DFT results

- Sc3Ru2Pt [P4/mmm]: GGA-PBEsol N(E) within ~0.2 eV of EF 0.405 states/eV per atom, GH 66.47 GPa, Hill Young's modulus EH 174.9 GPa, second-order elastic constant C11 263.5 GPa, second-order elastic constant C12 104.4 GPa, second-order elastic constant C13 103.0 GPa
- AgAuInAlS2Se2 [C2]: HSE06 density 5.667 g/cm^3, average nearest-neighbour interatomic distance 2.392 Å, a-axis lattice constant 8.183 Å, unit cell dimension b 11.36 Å, lattice constant c 5.785 Å, lattice angle β of the conventional cell 133.2 °
- CsGaS2 [R-3m]: GGA-PBEsol (remark: without LO-TO splitting) highest-frequency Γ mode without LO–TO splitting 304 cm⁻¹
- MgGa2GeN4 [I-42m]: GGA-PBEsol theoretical Eg (direct) 2.088 eV
- PtCd5 [P-6m2]: PET-OMat-S (machine-learned potential) E_form -0.05 eV/atom
- In4Al3P6Bi [Cm]: PET-MAD-S 1.6 (machine-learned potential) volume 24.8 A^3/atom
- ordered Ge0.5Si5.5C [R3m], uniaxial [0001] strain of -2.4%: r2SCAN+rVV10 N(E) within ~0.4 eV of EF 0.074 states/eV per atom, ΔE vs. the undeformed cell 7.676 meV atom⁻¹, σ_uniaxial (tensile > 0) -5.933 GPa
- Al2In2N2PAs [Pmm2]: TASK N(E) within ~0.4 eV of EF 0.100 states/eV per atom
- Sc2ZnSnO6 [R3]: r²SCAN hole conductivity effective mass (directional harmonic mean) 1.934 m_e
- TiPd2 [I4/mmm], +2% uniaxial strain along [100]: HSE06 volume 15.1 A^3/atom
- wolframite-type MgMoO4: vdW-DF3-opt2 theoretical Eg (direct) 2.548 eV; vs measured: MgMoO4 (C2/m): optical gap = 4.97 eV (the energy at which the edge's Urbach tails converge, from 100 to 500 K, by optical absorption, on a single crystal)
- ordered MgS0.5Se0.5 [R-3m]: LDA volume 18.5 A^3/atom
- hexagonal Ni3In: N12 magnetic moment per atom 0.08 μB/atom
- La2NiZn [Amm2], +1.5% biaxial strain parallel to (001): HSE06 theoretical Eg 0.00 eV
- Tl4H3F [I4/mmm]: r²SCAN density 8.722 g/cm^3, average nearest-neighbour interatomic distance 2.704 Å, a-axis lattice constant 5.408 Å, lattice constant c 10.93 Å, mean Tl-site bond distance (CN = 6) 2.713 Å
- TiZr5C3 [R3]: HSE06 volume 16.6 A^3/atom